We ran PBEsol on tetragonal NiAl2 (space group I4/mmm) (remark: without LO-TO splitting) and found that its highest optical phonon frequency at Γ is 454 1/cm.

When wurtzite CdSe (space group P63mc) is calculated with LDA (remark: without LO-TO splitting), the highest optical phonon frequency at Γ is 192 1/cm.

We ran PBE on rhombohedral InGaN2 (space group R3m) (remark: without LO-TO splitting) and found that its highest optical phonon frequency at Γ is 621 1/cm.

When orthorhombic GaAlPSb (space group Pmm2) is calculated with PBEsol (remark: without LO-TO splitting), the highest optical phonon frequency at Γ is 396 1/cm.

We ran SevenNet-0 (machine-learned potential) on Nb4BCP2 (space group P-3m1) (remark: without LO-TO splitting) and found that its highest optical phonon frequency at Γ is 502 1/cm.

We ran PBE on trigonal InGa2Al3N6 (space group P3m1) ((10-10) plane strained biaxially by -2.4%) (remark: without LO-TO splitting) and found that its highest optical phonon frequency at Γ is 831 1/cm.

When hexagonal BaHCl (space group P63/mmc) is calculated with PBEsol (remark: without LO-TO splitting), the highest optical phonon frequency at Γ is 911 1/cm.

We ran PBE+D3(BJ) on CdCl2-type CdBr2 (remark: without LO-TO splitting) and found that its highest optical phonon frequency at Γ is 160 1/cm.

We ran PBE on anatase-type SnO2 (remark: doubtful; without LO-TO splitting) and found that its highest optical phonon frequency at Γ is 699 1/cm. Experiment gives SnO2 (rutile, P42/mnm) a highest zone-centre phonon of 779.5 cm⁻¹ (powder, 80 K, Raman spectroscopy).

When tetragonal SnSiGe2 (space group P-4m2) (under uniaxial strain of +1.2% in the [001] direction) is calculated with GFN1-xTB (tight binding) (remark: without LO-TO splitting), the highest optical phonon frequency at Γ is 328 1/cm.

We ran MACE-MPA-0 (machine-learned potential) on Ga5InN6 (space group R3) (remark: without LO-TO splitting) and found that its highest optical phonon frequency at Γ is 662 1/cm.

When tetragonal LaScN2 (space group P4/mmm) is calculated with LDA (remark: doubtful: differences from other cells or methods may come from unequal k-meshes, smearings or other settings; without LO-TO splitting), the highest optical phonon frequency at Γ is 486 1/cm.

When rock-salt TiN (space group Fm-3m) (+2% uniaxial strain along [001]) is calculated with PBE (remark: without LO-TO splitting), the highest optical phonon frequency at Γ is 514 1/cm.

We ran PBEsol on orthorhombic InGaAlSb3 (space group Imm2) ((100) plane strained biaxially by +2%) (remark: without LO-TO splitting) and found that its highest optical phonon frequency at Γ is 308 1/cm.

We ran LDA on a sheet of Sb2SeTe2 (+0.75% biaxial strain in its plane) (remark: without LO-TO splitting) and found that its highest optical phonon frequency at Γ is 185 1/cm.

When MgAgAs-type TiPtGe ((111) plane strained biaxially by +0.5%) is calculated with PET-MAD-S 1.6 (machine-learned potential) (remark: without LO-TO splitting), the highest optical phonon frequency at Γ is 249 1/cm.

When tetragonal WMoO6 (space group P4mm) ((001) plane strained biaxially by -1%) is calculated with PBE (remark: without LO-TO splitting), the highest optical phonon frequency at Γ is 1016 1/cm.

When trigonal NbSi4C5 (space group P3m1) is calculated with PET-MAD-S 1.6 (machine-learned potential) (remark: without LO-TO splitting), the highest optical phonon frequency at Γ is 867 1/cm.

We ran PET-OMAD-S (machine-learned potential) on tetragonal Ba3GeSe4 (space group P4/mmm) (remark: without LO-TO splitting) and found that its highest optical phonon frequency at Γ is 195 1/cm.

We ran PBEsol on cubic AlN (space group F-43m) ((111) plane strained biaxially by -1%) (remark: without LO-TO splitting) and found that its highest optical phonon frequency at Γ is 670 1/cm. Experiment gives AlN (F-43m) a highest zone-centre phonon of 646 cm⁻¹ (film, infrared spectroscopic ellipsometry).

When L10 PtNi (space group P4/mmm) (at 16 GPa) is calculated with MEAM (force field) (remark: without LO-TO splitting), the highest optical phonon frequency at Γ is 279 1/cm.

We ran r²SCAN on ReO3-type WO3 (under uniaxial strain of -4.5% in the [001] direction) (remark: doubtful; without LO-TO splitting) and found that its highest optical phonon frequency at Γ is 768 1/cm.

We ran EAM (force field) on monoclinic Co3Pd4Ni3 (space group Cm) (remark: without LO-TO splitting) and found that its highest optical phonon frequency at Γ is 267 1/cm.

We ran r²SCAN+D3(BJ) on monoclinic Al4P3As (space group Cm) (remark: without LO-TO splitting) and found that its highest optical phonon frequency at Γ is 442 1/cm.

We ran MACE-MPA-0 (machine-learned potential) on hexagonal Ru2PdPtSi2 (space group P-6m2) (remark: without LO-TO splitting) and found that its highest optical phonon frequency at Γ is 332 1/cm.

When tetragonal In2AlP2Sb (space group I-4m2) ((001) plane strained biaxially by +1.5%, remaining dimensions unchanged) is calculated with LDA (remark: without LO-TO splitting), the highest optical phonon frequency at Γ is 367 1/cm.

When Pb4GeSn3 (space group Cm) is calculated with PBEsol (remark: without LO-TO splitting), the highest optical phonon frequency at Γ is 174 1/cm.

When monoclinic In2Ga3AlP6 (space group Cm) is calculated with PET-OMAD-S (machine-learned potential) (remark: without LO-TO splitting), the highest optical phonon frequency at Γ is 434 1/cm.

When a free-standing 2D crystal of GaTe (in-plane strain: +0.75%, biaxial) is calculated with PBE+D3(BJ) (remark: without LO-TO splitting), the highest optical phonon frequency at Γ is 280 1/cm.

We ran MACE-MPA-0 (machine-learned potential) on orthorhombic Hf2ZrS6 (space group Immm) (remark: without LO-TO splitting) and found that its highest optical phonon frequency at Γ is 267 1/cm.

When tetragonal Ba4Zr3SnO12 (space group P4/mmm) ((001) plane strained biaxially by +2%, remaining dimensions unchanged) is calculated with PBEsol (remark: without LO-TO splitting), the highest optical phonon frequency at Γ is 712 1/cm.

We ran SevenNet-0 (machine-learned potential) on FeNi3B4 (space group Cm) (remark: without LO-TO splitting) and found that its highest optical phonon frequency at Γ is 627 1/cm.